At the HSE06+D3(BJ) level, GeAsSe [Pnna] (+0.75% biaxial strain in the (001) plane) shows a calculated smallest direct gap of 2.378 eV.
According to PET-MAD-S 1.6 (machine-learned potential), Zr2Au4Mg3 intermetallic [#164] has a frequency of the lowest Γ-point optical mode (negative values denote imaginary frequencies) of 14.20 cm^-1.
According to rVV10, C24H20Si [#114] (+1% biaxial strain in the (110) plane, other dimensions held) (remark: doubtful: the cell isn't fully relaxed) has an electron effective mass m* of 1.81 m_0.
At the SCAN level, ZnAu2Ga [P63/mmc] (on the lattice of MgAu2Ga) shows a calculated energy band gap of 0.00 eV.
At the DFT (LDA) level, tantalum diphosphide (TaP2) [#191] shows a formation energy from the elements of 0.13 eV/atom.
At the DFT (LDA) level, NaBiS2 [R-3m] (started as R-3m) shows a volume per atom of 22.8 Å³ per atom.
At the SG4 level, TaVPd [P4mm] (at 4.5 GPa) shows a density of states within about 0.2 eV of the Fermi energy of 0.891 states/eV per atom.
At the hybrid DFT (HSE06) level, brownmillerite barium indate shows a calculated smallest direct gap of 2.194 eV. Experiment gives Ba2In2O5 (Ima2) an optical gap of 2.94 eV (at an unstated temperature, by diffuse reflectance spectroscopy, on a polycrystal).
At the hybrid DFT (HSE06) level, hexagonal tricobalt nitride (-0.5% biaxial strain in the (11-20) plane) shows a net magnetic moment μ of 1.00 Bohr magnetons per atom.
At the DFT (r2SCAN) level, Ti2Mn2VFeAl2 [P-4m2] (remark: doubtful) shows a net magnetic moment μ of 1.00 Bohr magnetons per atom.
According to DFT-PBEsol, NbCo6Al5 intermetallic [#65] has a formation energy from the elements of -0.54 eV/atom.
According to PET-OMAD-S (machine-learned potential), the scandium indium sulfide ScInS2 [#194] has a bulk modulus K of 53 GPa.